First-principles data

crystal	space group	system	method	remark	result	experimental value
InGa2ScN4	P3m1	+0.5% uniaxial strain along [0001]	PBEsol	-	lowest zone-centre optic mode frequency (negative when imaginary) 76.03 cm^-1	-
VMoS4	P-6m2	(0001) biaxial strain, ε = -2.4%	LDA	-	magnetic moment 0.00 μB/atom	-
NbTi3Hf2N6	C2/m	(001) biaxial strain, ε = -1%	r2SCAN	-	volume per atom 10.3 Å^3/atom	-
NaLaMn2O6	P4/mmm	spins ferromagnetic	PBEsol	doubtful	average DOS within approximately ±0.2 eV of the Fermi level 0.172 states/eV per atom; spin polarisation near the Fermi level 98.53 %	-
wurtzite aluminum antimonide	P63mc	(0001) biaxial strain, ε = +0.8%	HSE06@PBE	-	calculated energy band gap 1.47 eV	unstrained AlSb (zincblende, F-43m): band gap = 1.58 eV (300 K)
Ga3AlCu4O8	P-3m1	-	PBEsol	-	volume per atom 10.7 Å^3/atom	-
Zr2HfBa3O9	Cmmm	(001) biaxial strain, ε = +1.5%	PBEsol	-	total energy per atom referenced to zero strain 6.891 meV per atom; average in-plane stress (tensile positive) 5.131 GPa	-
platinum (Pt)	-	-	GFN1-xTB (tight binding)	-	volume per atom 17.3 Å^3/atom	volume = 15.08 Å³/atom (diffraction)